AM05 run on Ta2WMoN4 in P3m1, #156 (remark: doubtful: it includes the strain energy of another functional's geometry) finished: enthalpy of formation = -0.79 eV per atom
DFT (PBEsol) run on ZrAgSi2 in P4/nmm, #129 (remark: without LO-TO splitting) finished: ω_max(Γ) = 322 cm⁻¹
r2SCAN meta-GGA run on Zr2V4Mo2Si3Ge in C2 finished: mean V-site bond distance (CN = 15) = 2.966 Å
HSE06 hybrid DFT run on Pt4Ni in I4/mmm, #139 (remark: doubtful: it includes the strain energy of another functional's geometry) finished: enthalpy of formation = -0.18 eV per atom
DFT (PBEsol) run on Pb4CdTe5 in C2/m, at 4.5 GPa finished: V/N = 29.6 Å3/atom
DFT-LDA run on Pb5SSe4 in Immm, #71 (remark: doubtful: it includes the strain energy of another functional's geometry) finished: enthalpy of formation = -0.52 eV per atom
rVV10 run on alpha-oxygen (O), -3% biaxial strain in the (100) plane finished: largest atomic spin magnetic moment = 0.645 μB, strain energy = 0.881 meV atom⁻¹, mean in-plane stress (negative in compression) = -0.294 GPa
PET-MAD-S 1.6 (machine-learned potential) run on CdS in P3121 finished: V/N = 22.2 Å3/atom [expt.: CdS (F-43m): volume 24.81 Å³/atom (diffraction)]
B3LYP run on LiScNiSi in F-43m finished: V/N = 13.4 Å3/atom
DFT (PBEsol) run on Ge2Bi2S5, 2D slab, on the lattice of Ge2Bi2Se5 (remark: doubtful: the gap is so narrow that the bands may be inverted) finished: reciprocal of the direction-averaged inverse hole effective mass = 0.737 m0
DFT (PBEsol) run on MgTi2TaO6 in R3, #146, +1.6% biaxial strain in the (0001) plane, other dimensions held finished: strain energy = 7.211 meV atom⁻¹, mean in-plane stress (negative in compression) = 7.107 GPa
HSE06 hybrid DFT run on PbMgSn3Se2Te3 in Amm2, #38, +0.5% biaxial strain in the (001) plane finished: calculated direct band gap = 0.631 eV
DFT (PBEsol) run on In2Al2PAs3 in Cmm2, #35, -1.5% biaxial strain in the (001) plane finished: calculated E_g = 0.84 eV
MVS run on ZrMnZn3Hg in R3m, #160 finished: DOS near E_F (about ±0.2 eV) = 0.542 states/eV per atom, electron spin polarization in an energy window around E_F = -19.38 %, largest atomic spin magnetic moment = 3.729 μB
r2SCAN+D3(BJ) run on C6H12Se2 in P-1, #2, at 2 GPa finished: conduction-band effective mass = 2.27 m0
r2SCAN+rVV10 run on Y3PdNiCuSi3 in P-6, +2.4% biaxial strain in the (0001) plane, other dimensions held finished: DOS near E_F (about ±0.2 eV) = 0.291 states/eV per atom, strain energy = 14.32 meV atom⁻¹, mean in-plane stress (negative in compression) = 5.165 GPa